First-principles data

Within r2SCAN+D3(BJ), SnWS3Se [C2/m] is found to have a lattice constant a of 24.85 Å, a lattice parameter b of 3.395 Å, a length of lattice vector c of 6.346 Å, a volumetric mass density of 6.105 g cm⁻³, a mean distance to the closest neighbouring atom of 2.456 Å and a ∠(a, c) of the conventional cell of 103.9 deg. AlBGa2P4 [P3m1, #156] was studied in DFT-r2SCAN, where its lattice constant a equals 3.693 Å and its length of lattice vector c equals 12.33 Å. ordered In0.25Al0.75P0.5As0.5 [R3m, #160] was studied in DFT-HSE06, where its lattice constant a equals 4.020 Å, its length of lattice vector c equals 39.37 Å, its volumetric mass density equals 3.684 g cm⁻³, its mean distance to the closest neighbouring atom equals 2.415 Å and its shortest interatomic distance d_min equals 2.356 Å. Within DFT-r2SCAN, a Pt dopant on a Cu site in B2 CuPd [Pm-3m, #221] (6.25% Pt-doped) is found to have a lattice constant a of 2.991 Å, a mean dopant–neighbour distance over the 8 closest atoms of 2.650 Å and a volumetric strain based on volume per atom of 1.166 %. A (0001)-cut slab of Mo2Ti2V (around 14 Å in thickness, indices relative to the ordered structure's axes) was studied in DFT-PBEsol, where its lattice constant a equals 4.379 Å, its mean distance to the closest neighbouring atom equals 2.580 Å and its out-of-plane distance between the outermost atoms equals 12.22 Å. Within DFT-r2SCAN, K2AgSb [Cmcm] is found to have a lattice constant a of 10.49 Å, a lattice parameter b of 8.333 Å and a length of lattice vector c of 6.270 Å. Within DFT-r2SCAN, AsGaS2Y4 [P2/m, #10] is found to have a lattice constant a of 7.048 Å, a lattice parameter b of 3.968 Å and a length of lattice vector c of 7.049 Å. Within DFT-HSE06, monazite-type lanthanum vanadate is found to have a lattice constant a of 6.711 Å, a lattice parameter b of 7.284 Å, a length of lattice vector c of 8.393 Å and a ∠(a, c) of the conventional cell of 125.6 deg. Experiment gives it b = 7.276, c = 6.717 Å (monoclinic monazite, 300 K, P21/n setting, powder XRD, on the paper's own axes). Within DFT-r2SCAN, a Mn dopant on a Zr site in Ge3Ta2Zr3 [P63/mcm, #193] (site fraction 1/12) is found to have a lattice constant a of 7.900 Å, a length of lattice vector c of 5.430 Å, a mean dopant–neighbour distance over the 15 closest atoms of 3.160 Å and a volumetric strain based on volume per atom of -0.904 %. Within DFT-PBEsol, a Cd dopant on a vanadium site in MgO5V2 [Cmcm, #63] (8.33% Cd-doped) is found to have a lattice constant a of 3.640 Å, a lattice parameter b of 9.984 Å, a length of lattice vector c of 10.94 Å, a ⟨d_NN⟩ at the dopant site of 2.127 Å and a volumetric strain based on volume per atom of -1.198 %. Within DFT-PBEsol, a (11-20) film of SrPtAs (about 11 Å thick (on the ordered crystal's own axes)) is found to have a lattice constant a of 4.419 Å, a lattice parameter b of 7.363 Å, a mean distance to the closest neighbouring atom of 2.656 Å and an out-of-plane distance between the outermost atoms of 8.958 Å. Within DFT-r2SCAN, a Pt dopant on a Ru site in Nb4RuV [P4/mmm, #123] (site fraction 1/4) is found to have a lattice constant a of 3.219 Å, a length of lattice vector c of 9.606 Å, a mean dopant–neighbour distance over the 8 closest atoms of 2.794 Å and a volumetric strain based on volume per atom of 0.665 %. Within DFT-r2SCAN, a P dopant on a S site (4-fold site) in Bi2Br2MgMnS4 [C2/m, #12] (site fraction 1/12) (remark: not the ground state) is found to have a lattice constant a of 12.71 Å, a lattice parameter b of 3.919 Å, a length of lattice vector c of 9.606 Å, a mean dopant–neighbour distance over the 4 closest atoms of 2.607 Å and a volumetric strain based on volume per atom of -0.118 %. Within DFT-r2SCAN, Fe3Al [Fm-3m] is found to have a lattice constant a of 5.782 Å. As measured, it has a = 5.792 Å (BiF3 type (D03)). Within DFT-r2SCAN, Ti2TaSi2 [P4/mbm] is found to have a lattice constant a of 6.683 Å, a length of lattice vector c of 3.411 Å, a volumetric mass density of 7.257 g cm⁻³, a mean distance to the closest neighbouring atom of 2.502 Å and a shortest interatomic distance d_min of 2.384 Å. Within DFT-r2SCAN, an Ir dopant on a Ni site in CuNiPd6 [P4/mmm, #123] (site fraction 1/4) is found to have a lattice constant a of 3.849 Å, a length of lattice vector c of 7.661 Å, a mean dopant–neighbour distance over the 12 closest atoms of 2.724 Å and a volumetric strain based on volume per atom of 0.723 %. Within DFT-r2SCAN, a Sn dopant on a Sb site in NPtSbSr2 [P4/mmm, #123] (site fraction 1/6) is found to have a lattice constant a of 5.724 Å, a length of lattice vector c of 3.765 Å, a mean dopant–neighbour distance over the 8 closest atoms of 3.430 Å and a volumetric strain based on volume per atom of 0.215 %. A Sc dopant on a Ta site in a sheet of MoS2TaTe2 (site fraction 1/6) was studied in DFT-r2SCAN, where its lattice constant a equals 3.476 Å, its lattice parameter b equals 6.022 Å, its out-of-plane distance between the outermost atoms equals 3.471 Å, its mean dopant–neighbour distance over the 3 closest atoms equals 2.494 Å and its ΔA_atom/A_atom equals 0.638 %. BaCu3S3 [R-3, #148] was studied in DFT-r2SCAN, where its lattice constant a equals 6.703 Å and its length of lattice vector c equals 22.08 Å. A Ni dopant on a Ru site (8-fold site) in Al4CoRhRu2 [R3m, #160] (site fraction 1/8) was studied in DFT-r2SCAN, where its lattice constant a equals 4.156 Å, its length of lattice vector c equals 20.37 Å, its mean dopant–neighbour distance over the 8 closest atoms equals 2.570 Å and its volumetric strain based on volume per atom equals -0.739 %. Within DFT-r2SCAN, a Si dopant on a C site (next to 3 Ta and 3 Ti) in AlC2TaTi2 [P-3m1, #164] (site fraction 1/16) is found to have a lattice constant a of 3.104 Å, a length of lattice vector c of 18.81 Å, a mean dopant–neighbour distance over the 6 closest atoms of 2.327 Å and a volumetric strain based on volume per atom of 2.144 %. Within DFT-r2SCAN, Ta substituting for Nb in K2NbSnO6 [Fm-3m] (1 in 4) is found to have a lattice constant a of 8.082 Å, a mean dopant–neighbour distance over the 6 closest atoms of 1.981 Å and a volumetric strain based on volume per atom of -0.047 %. Ag2Au9Sn [P4/mmm, #123] was studied in DFT-r2SCAN, where its lattice constant a equals 4.152 Å and its length of lattice vector c equals 12.51 Å. GeNiV [P21/m, #11] was studied in DFT-r2SCAN, where its lattice constant a equals 2.762 Å, its lattice parameter b equals 4.044 Å, its length of lattice vector c equals 6.776 Å, its volumetric mass density equals 8.041 g cm⁻³, its mean distance to the closest neighbouring atom equals 2.417 Å and its ∠(a, c) of the conventional cell equals 96.00 deg. Within DFT-r2SCAN, In6AlP2As5 [R3m] is found to have a lattice constant a of 4.234 Å and a length of lattice vector c of 72.64 Å. Within DFT-r2SCAN, I substituting for Se in Pb5S4Se [I4/m] (1 in 4) is found to have a lattice constant a of 9.550 Å, a length of lattice vector c of 6.070 Å, a mean dopant–neighbour distance over the 6 closest atoms of 3.269 Å and a volumetric strain based on volume per atom of 1.547 %. Within DFT-HSE06, a Bi dopant on a Ge site in wurtz-stannite Ag2CdGeS4 (site fraction 1/4) is found to have a lattice constant a of 7.955 Å, a lattice parameter b of 7.184 Å, a length of lattice vector c of 6.715 Å, a mean dopant–neighbour distance over the 4 closest atoms of 2.578 Å and a volumetric strain based on volume per atom of 3.034 %. hexagonal GST-147 was studied in r2SCAN+rVV10, where its lattice constant a equals 4.269 Å and its length of lattice vector c equals 24.13 Å. Experiment gives it a = 4.21, c = 23.65 Å (hexagonal). A Ni dopant on a Pt site in PtY2 [Pnma, #62] (site fraction 1/8) was studied in DFT-r2SCAN, where its lattice constant a equals 7.126 Å, its lattice parameter b equals 4.795 Å, its length of lattice vector c equals 8.778 Å, its mean dopant–neighbour distance over the 7 closest atoms equals 2.914 Å and its volumetric strain based on volume per atom equals -0.711 %. An Al dopant on a Sn site in S2Se2SnZr [P-3m1, #164] (site fraction 1/4) was studied in r2SCAN+D3(BJ), where its lattice constant a equals 3.698 Å, its length of lattice vector c equals 11.73 Å, its mean dopant–neighbour distance over the 6 closest atoms equals 2.475 Å and its volumetric strain based on volume per atom equals -4.137 %. CdSnAs2 [Fdd2] was studied in DFT-r2SCAN, where its lattice constant a equals 8.700 Å, its lattice parameter b equals 8.705 Å, its length of lattice vector c equals 12.01 Å, its volumetric mass density equals 5.562 g cm⁻³, its mean distance to the closest neighbouring atom equals 2.635 Å and its avg. distance from Sn to its 4 NNs equals 2.626 Å. Measurements on CdSnAs2 (chalcopyrite, I-42d) find a density of 5.72 g/cm³. Within DFT-r2SCAN, N4Ti2VZr [R-3m, #166] is found to have a lattice constant a of 3.035 Å and a length of lattice vector c of 29.75 Å.